- AgBGeO4 (space group I-4), neutral B vacancy, 28-atom cell: vdW-DF2 (remark: doubtful: the moment doesn't fit the electron count, so bands are partly filled on this k-mesh) net spin moment of the cell 1.199 μB, largest spin moment on one atom 0.144 μB
- Mg2ZnO3 (space group P2/m): optPBE-vdW volume 9.8 Å³/atom
- monoclinic BiCa2F(001) (space group P2_1/c), 10.3 Å film: DFT-HSE06 calculated band gap 2.09 eV
- cubic UGe3 (space group Pm-3m): DFT-r2SCAN density of states within about 0.2 eV of the Fermi level 0.840 states/eV per atom, mean Fermi velocity 3.401 10⁵ m/s
- tetragonal Hg4CdTe5 (space group I-4m2), substitutional In on the Hg site (In_Hg) (site 2 of 2), 25% In: DFT-PBEsol (remark: doubtful) lattice constant c 32.44 Å
- monoclinic AuKRbP (space group P2_1/m), substitutional Pb on the Au site (Pb_Au), 1 in 8: DFT-HSE06 calculated gap between filled and empty levels 0.000 eV
- trigonal Cd3STe2 (space group P3m1), substitutional Ag on the Cd site (Ag_Cd) (next to 1 S and 3 Te), 16.7% Ag: DFT-r2SCAN lattice constant a 4.400 Å, lattice constant c 11.11 Å, mean distance from the doped site to its 4 nearest neighbours 2.698 Å, change in volume per atom -2.317 %
- Zr2Ti2C3 (space group C2/m), (001) surface, 15.8 Å film: DFT-PBEsol density of states within about 0.2 eV of the Fermi level 0.605 states/eV per atom
- monoclinic CoLiPO4 (space group C2/c): DFT-HSE06 calculated widest gap near the Fermi level 4.415 eV, calculated gap between filled and empty levels 4.415 eV, largest spin moment on one atom 2.703 μB; vs measured: CoLiPO4 (Pnma): optical gap 4.6 eV (powder, main absorption edge in diffuse reflectance); CoLiPO4 (olivine, orthorhombic, Pnma): ordered moment 3.54 μB (single crystal, for Co, 2 K, single-crystal neutron diffraction)
- cubic Pa3As4 (space group I-43d), neutral As self-interstitial (As_i), 28-atom cell, As-rich: rMS-RPBEl (remark: doubtful: it includes the strain energy of another functional's geometry) defect formation energy 1.75 eV
- Y3Cu2Ga9 (space group C2/m): DFT-PBEsol density of states within about 0.4 eV of the Fermi level 0.332 states/eV per atom
- SnCo3Nb2, film, in (10-10) orientation,, about 9 Å thick (on the ordered crystal's own axes): DFT-PBEsol work function 4.32 eV
- zircon-type VLuO4(100), 10.5 Å film: DFT-PBEsol electron affinity 4.70 eV
- tetragonal CuAgHf2 (space group P4mm), neutral B at an interstitial site (B_i), 32-atom cell: HSE03 density of states within about 0.4 eV of the Fermi level 0.391 states/eV per atom
- cubic GaIrFeTi (space group F-43m), substitutional Ru on the Ir site (Ru_Ir), 1 in 8: DFT-HSE06 calculated widest gap near the Fermi level 1.213 eV, calculated gap between filled and empty levels 0.000 eV
- monoclinic Cu2Co(110) (space group P2/m), 8.5 Å film: DFT-r2SCAN work function 4.49 eV
- tetragonal FeSi2, substitutional Zr on the Fe site (Zr_Fe), 1 in 8: DFT-r2SCAN (remark: doubtful) substitution energy 2.70 eV
- triclinic SbGaTe3 (space group P-1), neutral Te vacancy (V_Te) (site 1 of 3), 30-atom cell, from the pure elements: DFT (LDA) (remark: doubtful: it includes the strain energy of another functional's geometry) defect formation energy 1.51 eV
- NiScMg, film, in (001) orientation,, about 8 Å thick (on the ordered crystal's own axes): DFT-PBEsol work function 3.68 eV
- rhombohedral Cd8Sr4CaBa3 (space group R3m): DFT-r2SCAN density of states within about 0.4 eV of the Fermi level 0.845 states/eV per atom, energy of mixing from BaSrCd2 and CaSrCd2 in the R3m structure 3.347 meV/atom
- hexagonal CuCo3 (space group P-6m2): DFT-PBEsol bulk modulus 219 GPa
- triclinic Zn15AlS10Te6 (space group P1): B1WC (remark: doubtful) largest spin moment on one atom 0.000 μB
- trigonal Zn3AuRh2Y3 (space group P31m): DFT-r2SCAN density of states within about 0.4 eV of the Fermi level 0.544 states/eV per atom
- trigonal Zn2MgO3(10-10) (space group P-3m1), 7.8 Å film: r2SCAN+D3(BJ) ionization energy 6.28 eV